Task: estimate the PBEsol+DMFT result for La3Fe2Ge4 in C2/m (+3.6% shear strain between [100] and [010]).
Answer: calculated band gap 0.0 eV

Task: estimate the HSE06 result for TaMoRuIr5 in Pmm2.
Answer: calculated band gap 0.0 eV

Task: estimate the HSEsol result for TlHBr₂ in I4/mcm (+3% shear, axes [110] and [001]).
Answer: calculated band gap 3.3 eV

Q: What does r2SCAN give for Ti₂V₂Si₄As₃P in I4mm?
A: The calculated band gap is 0.0 eV.

Task: estimate the LDA result for YCuCoP₂ in I-4m2.
Answer: calculated band gap 0.0 eV

Q: What does PBEsol give for AlTaNi₂ in P4/mmm?
A: The calculated band gap is 0.0 eV.
When AlTaNi2 (Heusler, Fm-3m) is measured, the band gap is 0 eV (a metal, no gap).

Q: What does LDA give for Sn₂Mo₂Se₃Te₅ in Cm (at a pressure of 8 GPa)?
A: The calculated band gap is 0.0 eV.

Task: estimate the HSE12s result for CsScS₂ in P6₃/mmc (at the lattice parameters of CsTmS₂).
Answer: calculated band gap 2.8 eV

Task: estimate the ωB97X result for Sr₂TeSeV₄O₁₆ in C2/m.
Answer: calculated band gap 7.2 eV

Task: estimate the DD-RSH-CAM result for thortveitite-type indium disilicate ((010) biaxial strain, ε = -3%).
Answer: calculated band gap 6.7 eV

Q: What does r²SCAN+rVV10 give for copper(I) selenide in P-3m1?
A: The calculated band gap is 0.0 eV.
Measurements on Cu2Se (phase not stated) find a band gap of 1.2 eV (298 K, direct).

Q: What does HSE06 give for molybdenum diphosphide in Cmc2₁ (at a pressure of 3 GPa)?
A: The calculated band gap is 0.0 eV.
When MoP2 (orthorhombic Cmc21) at ambient pressure is measured, the band gap is 0 eV (metallic, no gap).

Q: What does HSE06 give for Cd8Ge in I4/mmm?
A: The calculated band gap is 0.0 eV.

Q: What does HSE06 give for FeSi-type RuSi in P213 (+0.75% biaxial strain in the (111) plane)?
A: The calculated band gap is 0.7 eV.
As measured, unstrained RuSi (P213) has a band gap of 0.26 eV (electrical transport).

Task: estimate the optPBE-vdW result for HfSn2S2Se4 in Cm (+2.4% uniaxial strain along [010]).
Answer: calculated band gap 0.6 eV

Task: estimate the mTASK result for BaZrIrAl in F-43m.
Answer: calculated band gap 0.2 eV

Task: estimate the evGW@r²SCAN result for tin(II) iodide in Pnma.
Answer: calculated band gap 3.1 eV
Measurements on SnI2 (C2/m) find a band gap of 2.4 eV.

Task: estimate the SCAN0 result for Pb₃Sn₂O₇ in R-3c.
Answer: calculated band gap 4.3 eV

Q: What does r²SCAN0 give for Li₃SbSSe₃ in R3m?
A: The calculated band gap is 4.0 eV.

Task: estimate the PBEsol result for chalcopyrite BeSiN2 in I-42d.
Answer: calculated band gap 3.4 eV

Task: estimate the MS1 result for iron monoboride in Pnma (↑↓↑↓ spin order).
Answer: calculated band gap 0.0 eV
In the lab, FeB (Pnma) shows a band gap of 0 eV (a metal, no gap).

Task: estimate the r²SCAN+rVV10 result for beta-krypton difluoride (at a pressure of 2 GPa).
Answer: calculated band gap 3.1 eV

Q: What does rVV10 give for C₆H₁₅N₃O₇ in P2₁?
A: The calculated band gap is 3.6 eV.

Q: What does HISS give for GdO₂ in C2/m?
A: The calculated band gap is 6.0 eV.